DFT results

crystal & symmetry & case & functional & remark & result & measured \\
\hline
CaC2-I & I4/mmm & - & PBE & - & V/N 16.1 Å³ per atom & CaC2 (P-1): volume = 16.32 Å³/atom (diffraction) \\
defect chalcopyrite zinc aluminum selenide & - & - & PBEsol & without LO-TO splitting & highest-frequency Γ mode without LO–TO splitting 373 1/cm & - \\
Sc$_{3}$PtAu$_{2}$ & P$\bar{3}$m1, #164 & - & LDA & - & V/N 17.8 Å³ per atom & - \\
NbSiAs & P4/nmm, #129 & -3.6% biaxial strain in the (001) plane, other dimensions held & PBEsol & - & (ρλ)_c 48.70 10⁻¹⁶ Ω m²; strain energy 57.70 meV per atom; average in-plane stress (tensile positive) -17.65 GPa & - \\